Simulation summary

delafossite CuAlO2 (R-3m), Au dopant on an Al site, 1/7 substitution; r2SCAN meta-GGA; theoretical maximum gap around the Fermi energy 1.111 eV; theoretical electronic gap between occupied and empty levels 0.724 eV
Sr2HfSnO6 (I4/m), Ga substituting for Sn, 1 in 4; DFT (PBE) (remark: doubtful: the moment doesn't fit the electron count, so bands are partly filled on this k-mesh); theoretical maximum gap around the Fermi energy 3.951 eV; theoretical electronic gap between occupied and empty levels 0.000 eV
fergusonite YNbO4, Ta dopant on a Nb site, 1/4 substitution; mBJ; theoretical maximum gap around the Fermi energy 4.468 eV; theoretical electronic gap between occupied and empty levels 4.468 eV [expt.: undoped YNbO4 (C2/c): band gap = 4.1 eV (powder, absorption edge and luminescence excitation)]
GeSi2N4 (Pm); WC; theoretical maximum gap around the Fermi energy 3.462 eV; theoretical electronic gap between occupied and empty levels 3.462 eV